Computed values

[DFT (r2SCAN)] Mg2Zn2Ga in Immm, #71: atomic volume = 17.9 Å³ per atom
[r2SCAN+rVV10] CsGeICl2 in Cm: atomic volume = 35.5 Å³ per atom
[DFT (r2SCAN)] ScMgPdSn in F-43m: atomic volume = 19.3 Å³ per atom
[DFT (r2SCAN)] YAgSeS in R-3m: atomic volume = 23.3 Å³ per atom
[r2SCAN+U+rVV10] Cu2CoBr5 in Cm: atomic volume = 28.8 Å³ per atom
[DFT (r2SCAN)] La2MgPd4As3 in P-4m2, #115: atomic volume = 19.8 Å³ per atom
[DFT (r2SCAN)] MnRhAs in Pnma: atomic volume = 15.1 Å³ per atom [experimental value: MnRhAs (P-62m): volume 15.02 Å³/atom (diffraction)]
[DFT (r2SCAN)] BaCeBS4 in P2_1/m, #11: atomic volume = 22.9 Å³ per atom
[r2SCAN+rVV10] C12H10Cl2HgN2 in P-1, #2: atomic volume = 11.1 Å³ per atom
[DFT (r2SCAN)] Ti2Ru5AlB2 in P4/mbm, #127: atomic volume = 12.4 Å³ per atom
[DFT (r2SCAN)] BaSiF in R-3m, #166: atomic volume = 23.0 Å³ per atom
[DFT (r2SCAN)] Cu6Ga in R-3, #148: atomic volume = 11.9 Å³ per atom
[r2SCAN+rVV10] Sr2CaS3 in Immm, #71: atomic volume = 25.8 Å³ per atom
[DFT (r2SCAN)] SrPd2As in Pnma: atomic volume = 20.0 Å³ per atom
[r2SCAN+rVV10] GdHCl in R-3m, #166: atomic volume = 19.1 Å³ per atom
[DFT (r2SCAN)] KTlSn2F6 in C2/c, #15: atomic volume = 20.2 Å³ per atom
[r2SCAN+rVV10] Cs2LiAsI6 in Fm-3m, #225: atomic volume = 39.1 Å³ per atom
[r2SCAN+rVV10] C12H12Cl2N2Zn in P2_1/m, #11: atomic volume = 10.7 Å³ per atom
[r2SCAN+rVV10] K8NbPbAs5 in C2/c: atomic volume = 32.5 Å³ per atom [experimental value: volume 32.93 Å³/atom (293 K, diffraction)]
[DFT (r2SCAN)] Rh2PtZn in I-4m2, #119: atomic volume = 14.0 Å³ per atom
[DFT (r2SCAN)] CaYSc2Se4 in P2/m, #10: atomic volume = 22.4 Å³ per atom
[DFT (r2SCAN)] CsOsO4 in I41/a: atomic volume = 21.6 Å³ per atom
[DFT (r2SCAN)] V2Co3Ru in Cmmm, #65: atomic volume = 11.9 Å³ per atom
[r2SCAN+rVV10] EuGa2Te4 in Cccm, #66: atomic volume = 31.9 Å³ per atom